Calculated properties

Crystal; Symmetry; System; Functional; Remark; top zone-centre optical mode [cm-1]; measured
tetragonal Cu3AgCo; I4mm, tetragonal; -; EAM (force field); without LO-TO splitting; 260; -
H2HgGeO4; Pmc21; -; MACE-MPA-0 (machine-learned potential); without LO-TO splitting; 2959; -
orthorhombic SnTiPb2O6; Amm2, orthorhombic; -; DFT-PBE; without LO-TO splitting; 752; -
rhombohedral ZrSiC2; R3m, rhombohedral; +0.75% strain applied along the [0001] axis; DFT-PBEsol; without LO-TO splitting; 754; -
monoclinic NaRbH2O2; Pm, monoclinic; -; DFT (r2SCAN); without LO-TO splitting; 3821; -
trigonal InLaS3; P3m1, trigonal; -; PET-OMat-S (machine-learned potential); without LO-TO splitting; 266; -
trigonal Te; -; +2.4% [1-100] uniaxial strain, lateral dimensions fixed; MACE-MPA-0+D3(BJ) (machine-learned potential); "doubtful: it relaxed to a cell whose proportions differ from the given one's by over 8%; without LO-TO splitting"; 92; unstrained Te (P3221): highest zone-centre phonon 141 cm⁻¹ (Raman at room temperature)
wurtzite InAs; P63mc; -; SevenNet-0 (machine-learned potential); without LO-TO splitting; 189; InAs (P63mc): highest zone-centre phonon 217.2 cm⁻¹ (nanostructure, 78 K, Raman scattering)
In2NAs; R3m; -; DFT (LDA); without LO-TO splitting; 483; -
Pb2NbSnSe6; P4/mmm; -; MACE-MPA-0 (machine-learned potential); without LO-TO splitting; 256; -
orthorhombic SnSrO3; Imma, orthorhombic; under biaxial strain of -4.5% in the (001) plane, other dimensions fixed; rigid-ion Morse (force field); without LO-TO splitting; 967; -
orthorhombic GeSb2Se2Te2; Imm2, orthorhombic; -; SevenNet-l3i5 (machine-learned potential); without LO-TO splitting; 182; -